[PET-OMAD-S (machine-learned potential)] tetragonal Pd3Zn (I4/mmm, tetragonal): lowest zone-center optical phonon frequency (negative if imaginary) = 127.7 1/cm
[HSE06] CdSnSiO5 (C2/c), -2.4% uniaxial strain along [001]: calculated minimum direct energy gap = 4.297 eV
[rMS-RPBEl] tetragonal magnesium germanium phosphide (I-42d, tetragonal): E_f = -0.3 eV/atom
[WC] Na3Ca3AsSb2 (P-62m): calculated VBM–CBM gap = 1.1 eV
[LDA] monoclinic bismuth niobate (P2/c, monoclinic): calculated minimum direct energy gap = 2.174 eV [measured: BiNbO4 (P-1): band gap = 3.36 eV (powder, diffuse reflectance)]
[HSE06] CsAlO2 (I41/amd): E_f = -2.6 eV/atom
[SOGGA] CdZn3Se2Te2 (Pm), -3.6% biaxial strain in the (010) plane, other dimensions held: E_strain = 30.61 meV per atom, avg. in-plane stress (+ = tension) = -5.371 GPa
[PET-OMat-S (machine-learned potential)] Ga4Sn (C2/m) (remark: doubtful: it relaxed to a cell whose proportions differ from the given one's by over 8%; without LO-TO splitting): top zone-centre optical mode = 171 1/cm
[HSE06] tetragonal ZrRh2Ga (I4/mmm, tetragonal): density of electronic states g(E) within roughly 0.2 eV on either side of the Fermi level = 0.216 states/eV per atom, ⟨v_F⟩ = 8.304 10⁵ m/s, G_VRH = 80.57 GPa, polycrystalline Young's modulus (Hill) = 213.2 GPa, c11 = 265.5 GPa, c12 = 169.2 GPa
[SG4] monoclinic InAlSe2 (C2/c, monoclinic): G_VRH = 18.71 GPa, polycrystalline Young's modulus (Hill) = 46.86 GPa, ν_VRH = 0.252, longitudinal sound velocity v_l (polycrystalline) = 3.308 km s⁻¹, polycrystalline transverse sound velocity = 1.904 km s⁻¹, Debye temperature Θ_D from the average sound velocity = 217.9 K
[GFN1-xTB (tight binding)] cubic AlIn3N4 (P-43m, cubic) (remark: without LO-TO splitting): top zone-centre optical mode = 461 1/cm
[MS-B86bl] CaPt4Ag (F-43m): density of electronic states g(E) within roughly 0.2 eV on either side of the Fermi level = 0.543 states/eV per atom
[PBEsol] LuPt2Si2 (I4/mmm): lowest zone-center optical phonon frequency (negative if imaginary) = 49.33 1/cm
[r2SCAN] orthorhombic FrPdO2 (Cmcm, orthorhombic): E_f = -0.9 eV/atom
[PBEsol] trigonal TiTa2Nb3N6 (P3m1, trigonal): K_0 = 333 GPa
[HSE06] monoclinic GeSi3C3Sn (Cm, monoclinic), ε_biax = +1% in the (010) plane: calculated minimum direct energy gap = 0.790 eV
[HISS] PbSn4SeTe4 (I4mm): calculated VBM–CBM gap = 0.4 eV
[AM05+U] rhombohedral LaBiFe2O6 (R32, rhombohedral): maximum spin magnetic moment on a single atom = 4.414 μ_B
[r2SCAN] RbKAgSb (Ama2): E_f = -0.5 eV/atom
[MS2] cubic V2MoMn (F-43m, cubic): density of electronic states g(E) within roughly 0.2 eV on either side of the Fermi level = 0.658 states/eV per atom, ⟨v_F⟩ = 4.449 10⁵ m/s
[r²SCAN+rVV10] rhombohedral Sn2Ge3SeTe4 (R3m, rhombohedral), ε_biax = -2.4% in the (11-20) plane: atomic volume = 27 Å³/atom
[r²SCAN+D3(BJ)] cubic Au3As (Pm-3m, cubic): linear birefringence (e-ray index minus o-ray index) = 0.000
[PBEsol] monoclinic Eu6STe5 (C2/m, monoclinic): E_f = -1.8 eV/atom
[r2SCAN] orthorhombic AgCNSe (Pnnm, orthorhombic), in the AgCNS lattice: calculated VBM–CBM gap = 2.5 eV